First-principles data

Formula & Space group & System & Theory & Result & measured \\
\hline
intermetallic NbPt2(101) surface & #71 & - & r²SCAN & E_vac − EF 4.86 eV & - \\
BaMg2N2 & P-3m1 & - & r²SCAN & calculated Eg^dir 1.65 eV & - \\
hafnium tungsten selenide (Hf9W4Se) & #194 & (10-10) surface plane & r²SCAN & E_vac − EF 3.43 eV & - \\
Hf8CsSb4Te8 & #187 & - & r2SCAN+rVV10 & average surface energy γ_avg of the Wulff particle 0.30 J/m2; fraction of the Wulff shape covered by the predominant {hkl} family 65 %; flatness of the equilibrium crystal habit 3.83; elongation of the equilibrium morphology 1; sphericity of the equilibrium crystal shape 0.68; energy of formation for a particle 5 nanometres in size -0.735 eV/atom & - \\
calcium lead fluoride (Ca2PbF6) & #174 & - & HSE06 & calculated bandgap energy 5.14 eV & - \\
ZnZrO3 & R-3 & - & HSE06 & calculated Eg^dir 5.69 eV & - \\
bismuth hafnium telluride (Bi6Hf9Te16) & #143 & - & r2SCAN+rVV10 & magnetic moment per atom 0.00 Bohr magnetons per atom & - \\
titanium manganese aluminum silicide (Ti3Mn3AlSi2) & #189 & - & r²SCAN & calculated bandgap energy 0.00 eV & - \\
AcWN3 & R3c & (11-20) surface & r2SCAN+rVV10 & E_surf 1.61 J/m2 & - \\
germanium arsenide (GeAs) & #15 & - & HSE06 & calculated bandgap energy 1.85 eV & GeAs (monoclinic layered, C2/m): band gap = 0.8 eV (single crystal, 77 K, scanning tunnelling spectroscopy) \\
yttrium magnesium beryllium boride (YMg3BeB15) & #6 & - & r²SCAN & G 105 GPa; Young's modulus E 257 GPa & - \\
SnAuPt4CoCa & #123 & - & r²SCAN & magnetic moment per atom 0.00 Bohr magnetons per atom & - \\